formula & space group & system & functional & remark & result & experiment \\
\hline
CoI3 & C2/m & +1.6% uniaxial strain along [010], other dimensions held & rev-vdW-DF2 & - & E$_{strain}$ 1.359 meV per atom; stress along the uniaxial loading direction (positive for tension) 0.915 GPa & - \\
NbRuCoAl & F-43m & - & DFT (PBEsol) & - & Debye temperature (elastic) 439.1 K & - \\
TiReS4 & P-3m1 & at 4 GPa & HSE06 hybrid DFT & - & max. atomic spin moment m$_s$ 0.810 Bohr magnetons & - \\
C8 Mo1 Si6 Ti1 & R3m & P = 20 GPa & DFT (PBEsol) & - & D(E) averaged from about 0.4 eV below to about 0.4 eV above E$_F$ 0.139 states/eV per atom & - \\
Ba2MoAgO6 & C2/m & - & r2SCAN meta-GGA & - & a-axis lattice constant 10.08 Å; length of lattice vector b 5.934 Å; c 5.988 Å; crystal density 6.610 g cm⁻³; average nearest-neighbor distance ⟨d$_{NN}$⟩ 2.112 Å; interaxial angle β in the conventional cell 126.3 degrees & - \\
C4 F4 N4 S1 Se3 Sn4 & Pm & +0.75% (001) biaxial strain & HSE06 hybrid DFT & - & theoretical minimum direct band gap 3.588 eV & - \\
Au1 Co7 & Fm$\bar{3}$m & - & DFT-LDA & - & D(E) averaged from about 0.2 eV below to about 0.2 eV above E$_F$ 1.168 states/eV per atom; degree of spin polarisation around E$_F$ -75.06 %; max. atomic spin moment m$_s$ 1.631 Bohr magnetons & - \\
orthorhombic silicon phosphide & - & - & r²SCAN+D3(BJ) & - & V/N 20.5 A^3/atom & volume = 20.64 Å³/atom (293 K, diffraction) \\
Cl2 H5 N1 & Imm2 & - & SevenNet-l3i5+D3(BJ) (machine-learned potential) & - & bulk modulus B$_0$ 17 GPa & - \\
La$_2$Hf$_2$O$_7$ (lanthanum hafnate) & P2$_1$ & constrained to the La$_2$Ti$_2$O$_7$ lattice & DFT (PBEsol) & - & CBM effective mass 2.27 m₀ & - \\
Ba$_3$MgTa$_2$O$_9$ (barium magnesium tantalate) & P$\bar{3}$m1 & P = 9 GPa & DFT (PBEsol) & - & theoretical minimum direct band gap 3.487 eV & - \\
Sb2Au2Sn & P3m1 & - & SCAN & doubtful: it includes the strain energy of another functional's geometry & enthalpy of formation -0.02 eV atom⁻¹ & - \\
Co6 Hf1 Sn1 & P4/mmm & - & DFT (PBEsol) & - & D(E) averaged from about 0.2 eV below to about 0.2 eV above E$_F$ 1.395 states/eV per atom; degree of spin polarisation around E$_F$ -77.70 %; max. atomic spin moment m$_s$ 1.227 Bohr magnetons & - \\
FeRh4ZnCd2 & P4/mmm & - & HSE06 hybrid DFT & not the ground state & total magnetic moment per atom 0.67 μB per atom & - \\
CdZnSnSe4 & I-4 & - & HSE06 hybrid DFT & - & theoretical minimum direct band gap 1.847 eV; hole effective mass m$_h$* harmonically averaged over directions 0.348 m₀ & - \\
In2SnSTe2 & P3m1 & - & DFT (PBEsol) & - & bulk modulus B$_0$ 46 GPa & - \\